| formula | space group | case | functional | remark | result | measured |
|---|---|---|---|---|---|---|
| ordered Zn0.25Hg0.75Te | Amm2 | - | HSE06 | - | calculated smallest direct gap 0.379 eV | - |
| Ra2YSbO6 | Fm-3m | - | HSE06 | - | calculated smallest direct gap 5.359 eV | - |
| InAl2BN4 | P-42m | +1% biaxial strain parallel to (001) | HSE03 | - | calculated smallest direct gap 2.966 eV | - |
| GaScInN3 | Imm2 | - | HSE06 | - | calculated smallest direct gap 2.663 eV | - |
| SrMgO2 | P4/nmm | - | r²SCAN+rVV10 | - | calculated smallest direct gap 3.962 eV | - |
| orthorhombic Cu2GeSe3 | - | +0.5% biaxial strain parallel to (010) | HSE12s | doubtful | calculated smallest direct gap 0.302 eV | unstrained Cu2GeSe3 (Imm2): band gap = 0.78 eV |
| 8H-ZnS | - | +1.6% biaxial (11-20) strain at constant perpendicular cell length | HSE06 | - | calculated smallest direct gap 3.203 eV | unstrained ZnS (8H, P63mc): band gap = 3.83 eV |
| Ruddlesden-Popper Ba2SnO4 | I4/mmm | uniaxially strained by +1% along [001] | GW (G0W0@HSE06) | - | calculated smallest direct gap 5.386 eV | - |
| Be2Hg2ZnS5 | I-4m2 | - | HSE06 | - | calculated smallest direct gap 2.083 eV | - |
| CsLaHgBr6 | P312 | P = 1 GPa | HSE06 | - | calculated smallest direct gap 3.203 eV | - |
| ScZnAsO | P4/nmm | - | DD-PBE0 | - | calculated smallest direct gap 1.524 eV | - |
| Ca2RuH6 | Fm-3m | - | GW (G0W0@PBE) | - | calculated smallest direct gap 3.861 eV | - |
| ordered LiCl0.5I0.5 | I-42d | +3% biaxial strain parallel to (001) | LDA | - | calculated smallest direct gap 4.400 eV | - |
| ZnAsS3 | C2/m | +1% biaxial strain parallel to (001) | MN15-L | - | calculated smallest direct gap 2.678 eV | - |
| ScGaAl2N4 | Pmm2 | +1% biaxial strain in the (001) plane | HSE06 | - | calculated smallest direct gap 3.861 eV | - |
| B2PAs | P-4m2 | strained +4.5% in shear between [100] and [001] | r²SCAN | - | calculated smallest direct gap 1.401 eV | - |
| K2MgZrS4 | P2/m | - | HSE06 | - | calculated smallest direct gap 2.135 eV | - |
| LiO | P42/mnm | - | LDA | - | calculated smallest direct gap 3.518 eV | LiO (P63/mmc): optical gap = 3.0 eV (powder, 295 K, UV/Vis diffuse reflectance) |
| ZrF4 | Fdd2 | - | GGA-PBEsol | - | calculated smallest direct gap 6.330 eV | - |
| Al2B5N6P | R3m | +3% biaxial strain parallel to (0001) | HSE06 | - | calculated smallest direct gap 2.246 eV; energy relative to the unstrained cell 26.87 meV/atom; mean in-plane stress, positive in tension 17.07 GPa | - |
| Al2PBi | I-42d | - | HSE06 | - | calculated smallest direct gap 1.473 eV | - |
| TaNO | I41md | - | r²SCAN | - | calculated smallest direct gap 2.347 eV | TaNO (C2/m): smallest direct gap = 2.59 eV (powder, optical) |
| MgZnPb2Br8 | C2/m | uniaxially strained by -1.5% along [010] | HLE17 | - | calculated smallest direct gap 3.744 eV | - |
| trigonal AgC2N3 | P3121 | +2% uniaxial strain along [1-100] | HSE06 | - | calculated smallest direct gap 4.714 eV | - |
| Al8P4As3Sb | P3m1 | -2.25% uniaxial strain along [11-20], other dimensions held | r²SCAN+SOC | - | calculated smallest direct gap 0.751 eV | - |
| ordered AuBr0.5I0.5 | P-42_1m | uniaxial strain ∥ [110]: +1%, transverse dimensions constant | DD-r²SCANH+SOC | - | calculated smallest direct gap 2.823 eV | - |
| Ga2SiSe | I-42d | -0.5% biaxial strain parallel to (100) | HSE06 | - | calculated smallest direct gap 1.864 eV | - |
| Sc2AlGaN4 | C2/m | -1.2% biaxial strain parallel to (001) | DD-r²SCANH | - | calculated smallest direct gap 3.062 eV | - |
| NaLaBi2O6 | R3 | - | DD-RSH-CAM | - | calculated smallest direct gap 2.353 eV | - |
| CuInAl3GaO8 | R3m | - | HSE06 | - | calculated smallest direct gap 1.449 eV | - |
| KBiSe2 | R3m | at 6 GPa | HSE06 | - | calculated smallest direct gap 2.064 eV | KBiSe2 (alloy, Fm-3m) at ambient pressure: band gap = 0.84 eV (diffuse reflectance) |
| CsRbScInO4 | P2/m | on the lattice of CsRbTlInO4 | r²SCAN+D3(BJ) | - | calculated smallest direct gap 3.046 eV | - |